First-principles data

When tetragonal ClLi₂RbSe (I4mm, #107) (cell parameters taken from CsLi₂SeCl) is calculated with LAK, the calculated smallest direct gap is 3.367 eV.
We ran PBEsol on B11 AuTi (sheared by +2.25% between the [110] and [001] axes) and found that its mean density of states in a window of roughly ±0.2 eV centred on E_F is 0.522 states/eV per atom, its average Fermi velocity is 4.165 10⁵ m/s, its ΔE vs. the undeformed cell is 2.556 meV per atom and its shear stress τ is 2.232 GPa.
When rhombohedral Co₂LaRh (R-3m, #166) is calculated with PBEsol, the total magnetic moment per atom is 0.45 μB/atom.
We ran rVV10 on Hf2Zr2Se4STe3 (Pm) and found that its formation energy per atom is -1.15 eV atom⁻¹.
We ran OFR2 on hexagonal Ni₅Ta (P-62m, #189) and found that its mean density of states in a window of roughly ±0.2 eV centred on E_F is 0.784 states/eV per atom.
When InAl3P2Sb2 (P-4m2) is calculated with mBEEF, the atomic volume is 26.0 Å³ per atom.
When In3Al2P4Sb (Imm2) (+1.6% uniaxial strain along [100]) is calculated with HSE06, the longest In–X distance (X = first-shell neighbor) is 2.758 Å and the mean transverse normal strain is -0.429 %.
When AgMnInTe3 (P1) (-1.5% biaxial strain in the (100) plane) is calculated with r2SCANh, the maximum local spin moment is 4.418 Bohr magnetons.
We ran PBEsol on In2SbSe (P4/mmm) (remark: doubtful) and found that its average Fermi velocity is 9.746 10⁵ m/s.
We ran PBEsol on HgZn3S3Se (P3m1) and found that its lowest optical-branch frequency at the BZ center (negative for an imaginary mode) is 29.04 cm^-1.
As measured, Au (P63/mmc) has a volume of 17.77 Å³/atom (diffraction). When 2H-gold is calculated with PBEsol, the atomic volume is 17.0 Å³ per atom.
We ran vdW-DF3-opt2 on tetragonal Co₆MoTa (P4/mmm, #123) and found that its atomic volume is 11.4 Å³ per atom.
When PbSe2 (I4/mcm) (+0.75% uniaxial strain along [100]) is calculated with r2SCAN (remark: doubtful: the cell may not be fully relaxed; without LO-TO splitting), the highest optical phonon frequency at Γ is 271 cm^-1.
We ran r2SCAN on rhombohedral HfNa₂O₆Te (R-3, #148) and found that its calculated bandgap is 3.72 eV.
In the lab, V2AlC (P63/mmc) shows a formation enthalpy of -188 kJ/mol (give or take 0.037, at 298 K, from a reaction's equilibrium temperature). We ran PBEsol on V2AlC (R-3m) and found that its formation energy per atom is -0.49 eV atom⁻¹.
When rhombohedral Cd₄SSeTe₂ (R-3m, #166) (under 1.5 GPa pressure) is calculated with PET-MAD-S 1.6 (machine-learned potential) (remark: without LO-TO splitting), the highest optical phonon frequency at Γ is 204 cm^-1.